Computed values

Compound  Symmetry  Case  measured  Method  Remark  Result
Ge₃C  P3m1  -  -  GFN1-xTB (tight binding)  -  elastic stiffness coefficient c44 35.93 GPa
Ag₂MnV₃O₈  R3m  -  -  SevenNet-0 (machine-learned potential)  not the ground state  elastic stiffness coefficient c44 7.38 GPa; Poisson's ratio (Hill) 0.391; longitudinal sound speed in the polycrystalline material 4.203 km s⁻¹; polycrystalline shear wave velocity 1.781 km s⁻¹; Debye temperature (elastic) 257.1 K
Sc2YN3  I4/mmm  -  -  SevenNet-l3i5 (machine-learned potential)  -  elastic stiffness coefficient c44 125.6 GPa; Poisson's ratio (Hill) 0.213; longitudinal sound speed in the polycrystalline material 8.359 km s⁻¹; polycrystalline shear wave velocity 5.046 km s⁻¹; Debye temperature (elastic) 711.3 K
TlAlPAs  R3m  -  -  PET-OMAD-S (machine-learned potential)  -  elastic stiffness coefficient c44 24.57 GPa; Poisson's ratio (Hill) 0.293; longitudinal sound speed in the polycrystalline material 4.209 km s⁻¹; polycrystalline shear wave velocity 2.279 km s⁻¹; Debye temperature (elastic) 259.2 K
fluorite-type Al₂Cu  -  -  Al2Cu (I4/mcm): Poisson's ratio = 0.34, Debye temperature = 402 K (single crystal, from elastic constants, pulse-echo-overlap elastic constants at 4.2 K)  DFT (r2SCAN)  -  elastic stiffness coefficient c44 70.80 GPa; Poisson's ratio (Hill) 0.251; longitudinal sound speed in the polycrystalline material 6.801 km s⁻¹; polycrystalline shear wave velocity 3.922 km s⁻¹; Debye temperature (elastic) 517.8 K
Cu  -  -  C44 = 75 GPa (from elastic measurements)  DFT (PBE)  -  elastic stiffness coefficient c44 82.75 GPa
CuTl5Se8  P-42m  -  -  DFT (LDA)  doubtful  elastic stiffness coefficient c44 20.59 GPa; Poisson's ratio (Hill) 0.311; longitudinal sound speed in the polycrystalline material 2.599 km s⁻¹; polycrystalline shear wave velocity 1.360 km s⁻¹; Debye temperature (elastic) 149.9 K
Pt  -  -  C44 = 76.5 GPa (single crystal, 300 K), Poisson's ratio = 0.39 (298 K), longitudinal speed of sound = 3.96 km/s (298 K), transverse speed of sound = 1730 m/s (293 K), Debye temperature = 225 K  DFT (r2SCAN)  -  elastic stiffness coefficient c44 61.39 GPa; Poisson's ratio (Hill) 0.408; longitudinal sound speed in the polycrystalline material 3.993 km s⁻¹; polycrystalline shear wave velocity 1.577 km s⁻¹; Debye temperature (elastic) 213.7 K
ScV₂N₂I  P6̄m2  -  -  PET-MAD-S 1.6 (machine-learned potential)  -  elastic stiffness coefficient c44 48.28 GPa; Poisson's ratio (Hill) 0.284; longitudinal sound speed in the polycrystalline material 6.266 km s⁻¹; polycrystalline shear wave velocity 3.441 km s⁻¹; Debye temperature (elastic) 473.1 K
SnCdS₂  P4/mmm  -  -  MACE-MPA-0 (machine-learned potential)  -  elastic stiffness coefficient c44 17.11 GPa; Poisson's ratio (Hill) 0.328; longitudinal sound speed in the polycrystalline material 3.970 km s⁻¹; polycrystalline shear wave velocity 2.007 km s⁻¹; Debye temperature (elastic) 236.0 K
LiBiGe₂O₆  P4/mmm  -  -  SevenNet-0 (machine-learned potential)  -  elastic stiffness coefficient c44 95.51 GPa; Poisson's ratio (Hill) 0.271; longitudinal sound speed in the polycrystalline material 6.452 km s⁻¹; polycrystalline shear wave velocity 3.616 km s⁻¹; Debye temperature (elastic) 539.4 K
Sr₂GaSbO₆  P4/mmm  keeping the Ba₂GaSbO₆ lattice  -  MACE-MPA-0 (machine-learned potential)  -  elastic stiffness coefficient c44 63.97 GPa; Poisson's ratio (Hill) 0.215; longitudinal sound speed in the polycrystalline material 5.694 km s⁻¹; polycrystalline shear wave velocity 3.429 km s⁻¹; Debye temperature (elastic) 469.7 K
Ir  -  -  C44 = 256 GPa (single crystal, 300 K)  vdW-DF-cx  -  elastic stiffness coefficient c44 275.7 GPa
wurtzite ZnTe  -  -  ZnTe (F-43m): Poisson's ratio = 0.3, longitudinal speed of sound = 3.8 km/s (298 K), Debye temperature = 225 K (from low-temperature elastic constants, on a single crystal)  PET-OMAD-S (machine-learned potential)  -  elastic stiffness coefficient c44 20.22 GPa; Poisson's ratio (Hill) 0.292; longitudinal sound speed in the polycrystalline material 3.724 km s⁻¹; polycrystalline shear wave velocity 2.018 km s⁻¹; Debye temperature (elastic) 220.8 K
TaRuCo2  P4/mmm  -  -  PET-OMat-S (machine-learned potential)  -  elastic stiffness coefficient c44 157.6 GPa
VGaP  P6̄2m  -  -  MACE-MPA-0 (machine-learned potential)  -  elastic stiffness coefficient c44 11.17 GPa